Calculated properties

A (110)-oriented slab of Y5PdTe4 (about 13 Å thick (on the ordered crystal's own axes)) was studied in DFT-HSE06, where its calculated E_gap equals 0.00 eV.
A rhodium-on-aluminum substitution (Rh_Al) in zinc aluminate spinel [Fd-3m, #227] (1 in 8) was studied in TASK, where its calculated largest E_g near the Fermi energy equals 2.751 eV and its calculated HOMO-LUMO gap equals 2.751 eV.
A neutral chromium vacancy (V_Cr) in CeCr4Mn3O12 [Im-3, #204] (40-atom cell) was studied in DFT-HSE06 (remark: not the ground state), where its DOS near E_F (about ±0.4 eV) equals 0.134 states/eV per atom, its spin polarization near the Fermi level equals 100 %, its net spin magnetisation per cell equals 44 μ_B and its largest local magnetic moment (spin contribution) equals 3.314 μ_B.
Within DFT-HSE06, the (11-20) surface of Co3PdNi2 [P3m1] (7.6 Å film) is found to have a net spin moment of 1.36 Bohr magnetons per atom.
The (101) surface of Y5AuCu4 [P4/mmm] (10.2 Å film) was studied in DFT-r2SCAN, where its DOS near E_F (about ±0.2 eV) equals 0.595 states/eV per atom.
When undoped MgTe (F-43m) is measured, the band gap is 3.67 eV (2 K). A rhenium-on-magnesium substitution (Re_Mg) in B8 magnesium telluride (1 in 18) was studied in revM11 (remark: doubtful), where its calculated largest E_g near the Fermi energy equals 5.925 eV.
Sr3Al2Sn4(010) surface [C2/m, #12] (4.5 Å film) was studied in v2-sregTM, where its electron affinity χ equals 3.55 eV.
CaTiSb2(11-20) surface [R3m, #160] (4.0 Å film) was studied in MGGAC, where its calculated E_gap equals 0.95 eV.
Within r2SCAN+rVV10, a zinc-on-antimony substitution (Zn_Sb) (5-fold site) in stibnite antimony trisulfide (1 in 16) is found to have a substitutional energy of 0.39 eV.
Within r2SCAN+D3(BJ), Hf4Ta4Te3Se [I4mm, #107] is found to have an average volume per atom of 22.2 A^3/atom.
Within DFT-HSE06, a (100)-oriented slab of TaRuRhGe (about 8 Å thick, with Pt for the outermost Rh) is found to have a DOS near E_F (about ±0.2 eV) of 0.407 states/eV per atom.
Ni substituting for Co in Nb2Cr3Co [R-3m] (1 in 4) was studied in DFT-r2SCAN, where its unit-cell edge length a equals 4.741 Å, its c lattice constant equals 12.38 Å, its average distance from the dopant site to its 6 nearest neighbors equals 2.484 Å and its relative change in mean atomic volume equals 0.095 %.